Q: What does PBEsol give for TlAlSb2 (P-4m2) (+3% shear strain between [100] and [001])?
A: The lowest optical phonon frequency at Γ (imaginary shown as negative) is 34.08 cm^-1.

Q: What does SevenNet-l3i5 (machine-learned potential) give for tetragonal HfCr2CN2 (I4/mmm) (remark: not the ground state)?
A: The C44 is 107.5 GPa, the polycrystalline Poisson's ratio ν (Hill average) is 0.288, the longitudinal sound velocity vl (polycrystalline) is 7.225 km s⁻¹, the polycrystalline transverse sound velocity is 3.940 km s⁻¹ and the elastic Debye temperature θD is 602.1 K.

Q: What does PW91 give for Na3Li3CdBr8 (C2/m) (-1.5% biaxial strain in the (100) plane)?
A: The electron effective mass m* is 0.39 mₑ.

Task: estimate the PBE result for orthorhombic Pd2CoMn (Pmmm) (-0.5% uniaxial strain along [001]).
Answer: atomic volume 14.1 Å3/atom

Q: What does rSCAN give for Ga2NAs (P3m1) (+2.4% biaxial strain in the (0001) plane, other dimensions held)?
A: The calculated bandgap is 0.00 eV.

In experiments on SiO2 (P3221), the volume is 12.57 Å³/atom (diffraction).
Task: estimate the PBE+D3 result for quartz (silicon(IV) oxide) (P3221).
Answer: atomic volume 12.6 Å3/atom

Q: What does PBEsol give for orthorhombic In3P2As (Pmm2) (-1% biaxial strain in the (001) plane)?
A: The E_strain is 1.425 meV atom⁻¹ and the average in-plane stress (tensile positive) is -0.865 GPa.

Q: What does AM05 give for orthorhombic W3Nb2 (Fmmm) (+3% biaxial strain in the (001) plane)?
A: The atomic volume is 16.8 Å3/atom.

Q: What does PET-MAD-S 1.6 (machine-learned potential) give for tetragonal ordered Sc0.25Ga0.25Al0.5N (P-42m) (at 5 GPa)?
A: The atomic volume is 11.3 Å3/atom.

Q: What does PET-OMat-S (machine-learned potential) give for double perovskite OsZnBa2O6 (at 3 GPa)?
A: The atomic volume is 13.5 Å3/atom.

Q: What does HSE06@PBE give for a nanosheet of zirconium(IV) selenide?
A: The calculated minimum direct band gap is 2.072 eV.

Task: estimate the PBEsol result for hexagonal SnCd2 (P63/mmc) (at 6 GPa).
Answer: D(E) averaged from about 0.2 eV below to about 0.2 eV above EF 0.409 states/eV per atom